| Formula | Symmetry | System | observed | Method | Remark | Result |
|---|---|---|---|---|---|---|
| orthorhombic Cs2PdSb2 | Cmcm | - | - | MS2 | - | calculated electronic band gap 1.01 eV |
| tetragonal La2FeRuGe2 | P-4m2 | superlattice, 1/1 stacking | - | r²SCAN+rVV10 | - | E_form -0.53 eV atom⁻¹ |
| tetragonal VCuIn | P4/nmm | - | - | optB88-vdW | - | D(E) averaged from about 0.4 eV below to about 0.4 eV above EF 0.566 states/eV per atom |
| orthorhombic BaSrMgZnN | Pmmm | superlattice, 1/1 stacking | - | HSE12 | - | calculated electronic band gap 0.00 eV |
| cubic Hf3Sn | Pm-3n | - | - | HSE | - | E_form -0.21 eV atom⁻¹ |
| CrRu5 | P4/mmm | - | - | r²SCAN | - | volumetric mass density 11.61 g cm⁻³; average nearest-neighbour interatomic distance 2.629 Å; unit-cell edge length a 2.668 Å; unit cell dimension c 11.19 Å; average distance from Ru to its 12 nearest neighbors 2.667 Å |
| tetragonal Ag8InSbBi2 | P-4m2 | superlattice, 1/1 stacking | - | LDA | - | D(E) averaged from about 0.4 eV below to about 0.4 eV above EF 0.351 states/eV per atom |
| orthorhombic Ba2CrWNi2As4 | C222 | superlattice, 1/1 stacking | - | r²SCAN | - | total magnetic moment per atom 0.39 μB per atom |
| hexagonal CuCNS | P63mc | - | - | GGA-PBEsol | - | me* 0.77 mₑ |
| In2SeS | P4/mmm | 1 + 1 superlattice | - | LDA (VWN) | - | D(E) averaged from about 0.4 eV below to about 0.4 eV above EF 0.443 states/eV per atom |
| trigonal Cs2Al2BiAsH2 | P3m1 | superlattice, 1/1 stacking | - | GGA-PBEsol | - | average volume per atom 26.7 Å³/atom |
| cubic YGa2 | Fd-3m | - | - | GGA-PBEsol | - | D(E) averaged from about 0.4 eV below to about 0.4 eV above EF 0.447 states/eV per atom |
| tetragonal CaCoAuGe2 | I-4m2 | - | - | HSE | - | total magnetic moment per atom 0.40 μB per atom |
| monoclinic MgSiN2 | Cm | - | - | SCAN | - | average volume per atom 10.6 Å³/atom |
| trigonal Nb4P2BN | P-3m1 | superlattice, 1/1 stacking | - | GGA-PBEsol | - | E_form -0.99 eV atom⁻¹ |
| NbPt | Pmma | - | - | revTPSS | doubtful: it includes the strain energy of another functional's geometry | E_form -0.65 eV atom⁻¹ |
| orthorhombic NiGe2 | Pnnm | - | - | r²SCAN+rVV10 | - | D(E) averaged from about 0.4 eV below to about 0.4 eV above EF 0.361 states/eV per atom |
| CaTlSCl | - | two-dimensional (2D) nanosheet, two monolayers stacked with a 180° twist, thallium above sulfur | - | LDA | - | calculated electronic band gap 0.90 eV |
| orthorhombic CoCuPtAl2 | Pmn21 | superlattice, 2/2 stacking | - | EAM (force field) | doubtful: it relaxed to a cell whose proportions differ from the given one's by over 8% | K0 115 GPa |
| monoclinic Al2SeSBrCl | Pm | superlattice, 1/1 stacking | - | vdW-DF | - | me* 0.39 mₑ |
| tetragonal NbAs | I41md | - | volume = 17.39 Å³/atom (diffraction) | GGA-PBEsol | - | average volume per atom 17.1 Å³/atom |
| trigonal Hf4AgHgN2 | P-3m1 | superlattice, 2/2 stacking | - | LDA | - | D(E) averaged from about 0.4 eV below to about 0.4 eV above EF 0.450 states/eV per atom |
| MnNbCo4 | Pmma | 2 + 2 superlattice | - | r²SCAN | - | E_form -0.12 eV atom⁻¹ |
| orthorhombic ZrSnGe2O8 | Cmmm | superlattice, 1/1 stacking | - | GGA-PBEsol | - | E_form -2.13 eV atom⁻¹ |